Computed values

optB88-vdW predicts that Lu5In3 [P63/mcm] has a lattice constant a of 8.821 Å and a c-axis lattice parameter of 6.336 Å.
SCAN gives rhombohedral B4C [R-3m] an E_f of -0.05 eV per atom. As measured, it has a formation enthalpy of -17.1 kcal/mol (298 K).
BEEF-vdW predicts that magnetite (Fe3O4) [Fd-3m] has a volume per atom of 10.8 Å3/atom. Experimentally, it has a volume of 10.49 Å³/atom (diffraction).
MS2 predicts that BaGa4Se7 [Pc] has a volume per atom of 26.8 Å3/atom. In the lab, it shows a volume of 26.01 Å³/atom (93 K, diffraction).
vdW-DF-cx gives NaCl-type YSb a volume per atom of 28.9 Å3/atom. Experiment gives it a volume of 29.28 Å³/atom (diffraction).
BLYP predicts that Ba₂TiO₄ (barium titanium oxide) [P2₁/c, #14] has a lattice constant a of 6.312 Å, a unit-cell edge length b of 7.824 Å, a c-axis lattice parameter of 12.141 Å and a crystallographic angle β of 117.63 degrees.
vdW-DF2 gives Na₂CdSnS₄ (sodium cadmium tin sulfide) [C2, #5] a calculated minimum direct energy gap of 1.53 eV.
HSE predicts that CsDyZnTe₃ (cesium dysprosium zinc telluride) [Cmcm, #63] (remark: 4f levels left out) has a calculated minimum direct energy gap of 2.15 eV. In experiments on CsDyZnTe3 (Cmcm), the band gap is 2.12 eV (approximate value).
vdW-DF-cx predicts that ICl [P2₁/c, #14] has a volume per atom of 33.3 Å3/atom. In the lab, ICl (P21/c) shows a volume of 35.72 Å³/atom (diffraction).
PBE+D3 gives ZrSeS [P3m1, #156] an E_f of -1.47 eV per atom.
G₀W₀@HSE06 gives wurtzite MgTe [P63mc] (on the r2SCAN+rVV10 structure) a calculated E_gap of 4.21 eV. Experimentally, it has a band gap of 3.49 eV (β, wurtzite, direct).
HSE predicts that SbSeI [Pnma, #62] has a volume per atom of 34.8 Å3/atom. In the lab, it shows a volume of 31.15 Å³/atom (diffraction).
r2SCANh predicts that K3Mo10O30 [C2/m] has a Debye temp. of 394 K. As measured, K0.30MoO3 (alloy, C2/m) has a Debye temperature of 320 K (calorimetric, low-temperature specific heat).
rVV10 predicts that CsCl-type TmCd has a lattice constant a of 3.708 Å. Experimentally, TmCd (Pm-3m) has a = 3.645 Å (diffraction).
rVV10 predicts that B2 RuGa has a magnetic moment per atom of 0.00 μB/atom.
DFT-LDA gives gamma-TiAl [P4/mmm, #123] a spin magnetic moment of Ti of 0.00 μ_B.
an optimally tuned hybrid predicts that DyNiSb [F-43m] (on the r2SCAN structure) (remark: 4f levels left out) has a calculated E_gap of 0.48 eV. When it is measured, the band gap is 0.13 eV (quoted experiment).
r2SCAN+rVV10 gives NaLiHSiB₃O₈ [P2₁/c, #14] a single-crystal elastic constant C33 of 134 GPa, a single-crystal elastic constant C44 of 35.8 GPa and a single-crystal elastic constant C66 of 31.2 GPa.
HSE predicts that distorted inverse spinel LiCuVO₄ has an E_f of -1.93 eV per atom.
r²SCAN gives orthorhombic Cr₇C₃ an E_f of 0.07 eV per atom. When Cr7C3 (Pnma) is measured, the formation enthalpy is -149.2 kJ/mol, or -0.1546 eV/atom (298 K, adiabatic oxygen combustion calorimetry).
G₀W₀@PBE gives Zn₃P₂S₈ [P4̄n2, #118] (on the r2SCAN structure) a calculated minimum direct energy gap of 3.90 eV. In experiments on it, the band gap is 3.12 eV (optical).
r2SCAN+D4 gives orthorhombic YFeO₃ (remark: the highest polar mode's) a zone-center TO phonon frequency of 549 cm⁻¹.
r2SCAN0 predicts that Zr₂Ga intermetallic [I4/mcm, #140] has an E_f of -0.56 eV per atom. In the lab, it shows a formation enthalpy of -160.2 kJ/mol (powder, high-temperature direct synthesis calorimetry).
BLYP predicts that D03 Fe₃Ga has a volume per atom of 12.5 Å3/atom. As measured, Fe3Ga (Pm-3m) has a volume of 12.45 Å³/atom (diffraction).